Calculated properties

r²SCANh gives MnAl2O4 spinel [Fd-3m] a spin magnetic moment of Mn of 3.99 μB. When MnAl2O4 (Fd-3m) is measured, the ordered moment is 3.58 μB (spinel, for Mn, 4.2 K, tetrahedral site, inversion 0.042, not corrected for inversion, neutron diffraction).

vdW-DF-cx predicts that Mn2Al3Si3O11(OH)3 [P21/m] has a spin magnetic moment of Mn of 4.15 μB.

r²SCAN predicts that orthorhombic LiMnPO4 [Pnma] has a spin magnetic moment of Mn of 4.20 μB. Experiment gives it an ordered moment of 4.29 μB (olivine, for Mn).

LAK predicts that Cu2MnIn [Fm-3m] has a spin magnetic moment of Mn of 4.13 μB.

PBE predicts that triclinic K2Mn(SO4)2·2H2O [P-1] has a spin magnetic moment of Mn of 4.20 μB.

r²SCAN0 gives half-Heusler MnPtSn [F-43m] a spin magnetic moment of Mn of 4.43 μB. Experimentally, it has an ordered moment of 3.52 μB (cubic half-Heusler, for Mn, 2 K, powder neutron diffraction).

BEEF-vdW predicts that monoclinic MnSiO3 [P21/c] has a spin magnetic moment of Mn of 4.14 μB.

BLYP predicts that tetragonal manganese tantalum oxide Mn3Ta2O8 [I41/a] has a spin magnetic moment of Mn of 4.09 μB.